{"formula": "GdCoSi", "sg": "P4/nmm", "xc": "r²SCAN", "logarithmic volume derivative of the magnetic moment": 0.05, "K [GPa]": 92.3}
{"formula": "FePd3", "sg": "R-3m", "xc": "r²SCAN", "logarithmic volume derivative of the magnetic moment": 0.29, "K [GPa]": 177, "experiment": "FePd3 (atomically ordered cubic (Cu3Au type), Pm-3m): bulk modulus = 188 GPa (single crystal, high-pressure single-crystal neutron diffraction)"}
{"formula": "BaIrO2", "sg": "Cmcm", "xc": "r²SCAN", "logarithmic volume derivative of the magnetic moment": 0.92, "K [GPa]": 85.2}
{"formula": "TiRhIn5", "sg": "P4/mmm", "xc": "r²SCAN", "logarithmic volume derivative of the magnetic moment": 3.95, "K [GPa]": 88.2}
{"formula": "MnHf3Se8", "sg": "R-3m", "xc": "r²SCAN+rVV10", "logarithmic volume derivative of the magnetic moment": 0.09, "K [GPa]": 26.7}
{"formula": "Sc4CoRh2Pd", "sg": "R-3m", "xc": "r²SCAN", "logarithmic volume derivative of the magnetic moment": 1.72, "K [GPa]": 127}
{"formula": "CrMnSi2", "sg": "P2_1", "xc": "r²SCAN", "logarithmic volume derivative of the magnetic moment": 0.84, "K [GPa]": 197}
{"formula": "VRuRh6", "sg": "P4/mmm", "xc": "r²SCAN", "logarithmic volume derivative of the magnetic moment": 3.67, "K [GPa]": 271}